First-principles data

r2SCAN+U run on Ta2NiBa3O9 (P-3m1) finished: formation energy from the elements = -3.14 eV atom⁻¹
DFT-r2SCAN run on ZrNiBe2 (Cmcm) finished: formation energy from the elements = -0.29 eV atom⁻¹
DFT-HSE06 run on PdNaF3 (Pnma) finished: formation energy from the elements = -1.99 eV atom⁻¹
DFT-PBE run on DyReB2 (Pnma) finished: formation energy from the elements = -0.53 eV atom⁻¹
r2SCAN+D4 run on (C2H6O)(Br2) (C2/c) finished: formation energy from the elements = -0.26 eV atom⁻¹
r2SCAN+U run on Ni19O20 (P-3m1) finished: formation energy from the elements = -1.14 eV atom⁻¹
DFT-r2SCAN run on Be2U3 (P6/mmm) finished: formation energy from the elements = 0.15 eV atom⁻¹
DFT-HSE06 run on BeO (Fm-3m) finished: formation energy from the elements = -2.37 eV atom⁻¹; vs experiment: BeO (P63mc): formation enthalpy -3.158 eV/atom (298 K, Kubaschewski thermochemical tables)
DFT-r2SCAN run on LiAcSe2 (R-3m) finished: formation energy from the elements = -1.95 eV atom⁻¹
DFT-r2SCAN run on PtZr6Mg2 (P-62m) finished: formation energy from the elements = -0.20 eV atom⁻¹
DFT-PBE run on CuEr2Ge4O12 (P-1) finished: formation energy from the elements = -2.06 eV atom⁻¹
DFT-r2SCAN run on TaON (Pmn2_1) finished: formation energy from the elements = -2.04 eV atom⁻¹
r2SCAN+rVV10 run on H2P2OF4 (P-1) finished: formation energy from the elements = -1.83 eV atom⁻¹
r2SCAN+rVV10 run on Co2Mn2O8H3 (P1) finished: formation energy from the elements = -1.54 eV atom⁻¹
DFT-r2SCAN run on BeMgLaH7 (P1) finished: formation energy from the elements = -0.35 eV atom⁻¹
DFT-r2SCAN run on CrCu2O5 (I4_1/a) finished: formation energy from the elements = -1.22 eV atom⁻¹
DFT-PBE run on NiAs-type MgTe (P6_3/mmc) finished: formation energy from the elements = -0.83 eV atom⁻¹; vs experiment: MgTe (phase not stated): formation enthalpy -50 kcal/mol (298 K)
r2SCAN+rVV10 run on K2GeTeO6 (P-31c) finished: formation energy from the elements = -1.72 eV atom⁻¹
DFT-r2SCAN run on Cr2CuBiO6 (Imm2) finished: formation energy from the elements = -1.70 eV atom⁻¹
r2SCAN+rVV10 run on AuCuCs2I6 (I4/mmm) finished: formation energy from the elements = -0.83 eV atom⁻¹
r2SCAN+U run on K3CoO4 (Pmma) finished: formation energy from the elements = -1.19 eV atom⁻¹
DFT-HSE06 run on BiCuBa (P6_3/mmc) finished: formation energy from the elements = -0.73 eV atom⁻¹
DFT-r2SCAN run on VZnF4 (I4_1md) finished: formation energy from the elements = -2.81 eV atom⁻¹
r2SCAN+rVV10 run on CsICl (I4/mmm) finished: formation energy from the elements = -1.47 eV atom⁻¹